Calculated properties

- CaTl3 (space group Pm-3m): DFT (PBE) density ρ 9.244 g/cm^3, nearest-neighbor distance averaged over all atoms 3.462 Å, length of lattice vector a 4.896 Å, average Tl-site bond length (12 nearest neighbors) 3.462 Å [measured: a = 4.804 Å (ordered Cu3Au type)]
- ordered Hf₀.₅Zr₀.₅O₂ (space group P4̄m2): DFT (LDA) V/N 11 Å³/atom
- Zn3P2 (space group Pn-3m), at 8 GPa: DFT (r2SCAN) calculated band gap E_g 0.0 eV [measured: Zn3P2 (P42/nmc) at ambient pressure: band gap 1.5 eV]
- Ba4PbSn5O15 (space group P4/mmm), +2.25% shear strain between [100] and [001]: DFT (LDA) E_strain 2.019 meV/atom, tangential stress 2.128 GPa
- cesium copper bromide CsCu₂Br₃ (space group Cmcm), under an applied pressure of 1 GPa: HSEsol calculated band gap E_g 3.0 eV [measured: CsCu2Br3 (Cmcm) at ambient pressure: optical gap 3.89 eV (powder, photoluminescence excitation peak at room temperature)]
- AlPO₄ (aluminium orthophosphate) (space group I4̄), biaxially strained by -0.75% in the (001) plane: DFT (LDA) (remark: without LO-TO splitting) ω_max(Γ) 1088 cm-1
- ordered Hf₀.₅Zr₀.₅N (space group P6̄m2), constrained to the HfTiN₂ lattice: optB88-vdW mean density of states in a window of roughly ±0.2 eV centred on E_F 0.247 states/eV per atom, average Fermi velocity 6.535 10⁵ m/s
- nickel magnesium germanide Ni₂MgGe (space group Fm3̄m): DFT (PBEsol) density ρ 7.175 g/cm^3, nearest-neighbor distance averaged over all atoms 2.526 Å, length of lattice vector a 5.832 Å, average Ge-site bond length (8 nearest neighbors) 2.526 Å
- Ta₃Ru₃Ge₂Si (space group P6̄): DFT (PBEsol) formation enthalpy -0.5 eV/atom
- SnCdSSe, sheet, on the lattice of SnGeSSe: DFT (PBE) mean density of states in a window of roughly ±0.2 eV centred on E_F 0.113 states/eV per atom
- intermetallic Ru₂CoPd (space group P4/mmm): PET-OMat-S (machine-learned potential) G_Hill 110.1 GPa, Young's modulus (Voigt–Reuss–Hill average) 284.3 GPa, elastic constant C11 383.4 GPa, elastic constant C12 127.8 GPa, elastic constant C13 177.7 GPa, elastic constant C33 314.7 GPa
- lanthanum yttrium titanium oxide La₂YTi₃O₉ (space group P4/mmm): optB88-vdW mean density of states in a window of roughly ±0.4 eV centred on E_F 0.428 states/eV per atom
- C15 ZrV₂, biaxially strained by -0.5% in the (110) plane: SevenNet-l3i5 (machine-learned potential) V/N 17 Å³/atom [measured: unstrained ZrV2 (Fd-3m): volume 17.01 Å³/atom (diffraction)]
- ordered Sn₀.₁₂₅Ge₀.₂₅Si₀.₆₂₅ (space group P3m1), biaxially strained by +0.8% in the (0001) plane: DFT (r2SCAN) mean density of states in a window of roughly ±0.2 eV centred on E_F 0.087 states/eV per atom, E_strain 1.540 meV/atom, ⟨σ_∥⟩ (tension positive) 1.475 GPa
- fluorite-type CoSi2 (space group Fm-3m): DFT (PBE) lowest zone-center optical phonon frequency (negative if imaginary) 324.3 cm-1
- ordered Cd₀.₂Zn₀.₈S (space group R3m): PBE+D3(BJ) (remark: doubtful: it includes the strain energy of another functional's geometry) formation enthalpy -0.8 eV/atom
- dyscrasite (Ag₃Sb) (space group Pmm2), +1.6% strain along [100], no Poisson relaxation: DFT (r2SCAN) nearest-neighbor distance averaged over all atoms 2.929 Å, d_min(Sb–first shell) 2.970 Å, distance from antimony to the furthest atom in its first coordination sphere 3.240 Å
- intermetallic Au₅Cu₃Sn₈ (space group P2/m): SCAN mean density of states in a window of roughly ±0.4 eV centred on E_F 0.323 states/eV per atom
- zincblende hafnium(IV) carbide, under an applied pressure of 8 GPa: PET-MAD-S 1.6+D3(BJ) (machine-learned potential) V/N 15 Å³/atom
- PbCdSSe (space group P3m1), [112̄0] axis strained uniaxially by +1%: DFT (PBE) harmonic mean of the directional hole effective masses 0.503 m_e, E_strain 0.324 meV/atom, σ (uniaxial, tension positive) 0.454 GPa
- yttrium aluminum nitride YAl₄N₅ (space group I4/mmm): hybrid DFT (HSE06) calculated band gap E_g 1.8 eV
- ordered Si₀.₅Ge₀.₅ (space group P3m1), biaxially strained by -3% in the (112̄0) plane: DFT (PBEsol) length of lattice vector a 3.865 Å, lattice parameter c 18.63 Å, density ρ 4.062 g/cm^3, nearest-neighbor distance averaged over all atoms 2.343 Å, d_min(Si–first shell) 2.304 Å, distance from silicon to the furthest atom in its first coordination sphere 2.391 Å
- SnO (tin(II) oxide) (space group Cmc2₁): DFT (LDA) (remark: doubtful: it relaxed to a cell whose proportions differ from the given one's by over 8%) formation enthalpy -1.4 eV/atom [measured: SnO (P4/nmm): formation enthalpy -281 kJ/mol (298 K)]
- MoAl3 (space group I4/mmm): DFT (PBE) mean density of states in a window of roughly ±0.2 eV centred on E_F 0.788 states/eV per atom, average Fermi velocity 2.997 10⁵ m/s
- ordered W₀.₅Mo₀.₅O₃ (space group Pmm2), -4.5% biaxial (001) strain at constant perpendicular cell length: DFT (PBEsol) calculated minimum direct energy gap 0.597 eV
- indium aluminum oxide InAlO₃ (space group R3m), constrained to the GaAlO₃ lattice: rSCAN electron effective mass 0.44 m_e
- Li2TaNbO6 (space group P4/m): hybrid DFT (HSE06) calculated band gap E_g 3.3 eV
- In₂AlP₂As (space group Imm2): DFT (r2SCAN) calculated band gap E_g 1.5 eV
- Ta₃SbSe₁₀ (space group Pm): DFT (PBE) V/N 32 Å³/atom
- TlSrLaWO6 (space group F-43m), on the lattice of KSrLaWO6: revPBE harmonic mean of the directional hole effective masses 0.990 m_e
- magnesium mercury zinc sulfide MgHg₃Zn₄S₈ (space group Pm), [100] axis strained uniaxially by +2.25%: SevenNet-0 (machine-learned potential) E_strain 1.994 meV/atom, σ (uniaxial, tension positive) 1.243 GPa
- Mg₂ZnCd₃SSe₅ (space group P3m1): DFT (PBE) length of lattice vector a 4.243 Å, lattice parameter c 20.90 Å, density ρ 4.475 g/cm^3, nearest-neighbor distance averaged over all atoms 2.580 Å